Computed values

Task: estimate the GGA-PBEsol result for Ti2Cr [Cmcm] (remark: without LO-TO splitting).
Answer: highest Γ-point phonon frequency 272 cm^-1

Q: What does PET-MAD-S 1.6 (machine-learned potential) give for InB4P3As2 [I-4m2] (remark: without LO-TO splitting)?
A: The highest Γ-point phonon frequency is 800 cm^-1.

Task: estimate the MACE-MPA-0 (machine-learned potential) result for Ti3Pd5 [P4/mmm] (remark: without LO-TO splitting).
Answer: highest Γ-point phonon frequency 227 cm^-1

Q: What does GGA-PBEsol give for Al2In3N4Sb [R3m] (remark: without LO-TO splitting)?
A: The highest Γ-point phonon frequency is 737 cm^-1.

Q: What does PET-MAD-S 1.6 (machine-learned potential) give for GaIn5As6 [P31m] (remark: without LO-TO splitting)?
A: The highest Γ-point phonon frequency is 233 cm^-1.

In the lab, unstrained ZnTe (F-43m) shows a highest zone-centre phonon of 176.8 cm⁻¹ (inelastic neutron scattering at room temperature).
Q: What does GGA-PBEsol give for ZnTe [F-43m] (+6.75% shear strain between [001] and [110]) (remark: without LO-TO splitting)?
A: The highest Γ-point phonon frequency is 186 cm^-1.

Task: estimate the MACE-MPA-0 (machine-learned potential) result for PtSrBaO3 [C2/m] (remark: without LO-TO splitting).
Answer: highest Γ-point phonon frequency 496 cm^-1

Q: What does optPBE-vdW give for ZnAu2Sr [R-3m] (remark: without LO-TO splitting)?
A: The highest Γ-point phonon frequency is 141 cm^-1.

Q: What does GGA-PBEsol give for CaH2 (calcium hydride) [Fm-3m] (remark: without LO-TO splitting)?
A: The highest Γ-point phonon frequency is 938 cm^-1.

Q: What does GGA-PBEsol give for AlZrTa [Cmme] (remark: without LO-TO splitting)?
A: The highest Γ-point phonon frequency is 317 cm^-1.

Q: What does Stillinger-Weber (force field) give for ZnHg2Cd2Se5 [R3m] (+2.4% biaxial strain parallel to (10-10), zero out-of-plane strain) (remark: without LO-TO splitting)?
A: The highest Γ-point phonon frequency is 295 cm^-1.

Q: What does HSE give for beta1-AlCu3 [Fm-3m] (remark: without LO-TO splitting)?
A: The highest Γ-point phonon frequency is 281 cm^-1.

Task: estimate the r²SCAN result for Sn2CdPbSe4 [Pmmm] ([100]–[010] shear strain: +2.25%) (remark: without LO-TO splitting).
Answer: highest Γ-point phonon frequency 149 cm^-1

Q: What does r²SCAN give for CdLi2SiSe2STe [Cm] (+2.4% biaxial strain parallel to (001), zero out-of-plane strain) (remark: without LO-TO splitting)?
A: The highest Γ-point phonon frequency is 474 cm^-1.

Task: estimate the HSE result for Zr2N [P-3m1] (remark: without LO-TO splitting).
Answer: highest Γ-point phonon frequency 512 cm^-1

Q: What does r²SCAN give for ZrMgTeO6 [P312] (biaxially strained by +3% in the (11-20) plane) (remark: without LO-TO splitting)?
A: The highest Γ-point phonon frequency is 668 cm^-1.

Task: estimate the PET-OMat-S+D3(BJ) (machine-learned potential) result for PtBa3O4 [I4/mmm] (+1% biaxial strain parallel to (001), zero out-of-plane strain) (remark: without LO-TO splitting).
Answer: highest Γ-point phonon frequency 585 cm^-1

Task: estimate the PET-MAD-S 1.6 (machine-learned potential) result for CuTlTe2 [I-42d] (-1.5% biaxial strain in the (001) plane, other dimensions held) (remark: without LO-TO splitting).
Answer: highest Γ-point phonon frequency 192 cm^-1

Q: What does r²SCAN give for Y6SbO12 [R-3] (remark: without LO-TO splitting)?
A: The highest Γ-point phonon frequency is 684 cm^-1.

Task: estimate the r²SCAN result for Zr2AlN [R-3m] (on the lattice of Zr2InN) (remark: without LO-TO splitting).
Answer: highest Γ-point phonon frequency 477 cm^-1

Q: What does GGA-PBEsol give for Al3MgO [Pm-3m] (remark: without LO-TO splitting)?
A: The highest Γ-point phonon frequency is 242 cm^-1.

Q: What does HSE03 give for Hf2CrN [R-3m] (remark: without LO-TO splitting)?
A: The highest Γ-point phonon frequency is 524 cm^-1.

Q: What does PET-MAD-S 1.6 (machine-learned potential) give for Y2Ga3N5 [Imm2] (remark: without LO-TO splitting)?
A: The highest Γ-point phonon frequency is 757 cm^-1.

Q: What does HSE give for BaBi2Al2O7 [R32] (remark: without LO-TO splitting)?
A: The highest Γ-point phonon frequency is 937 cm^-1.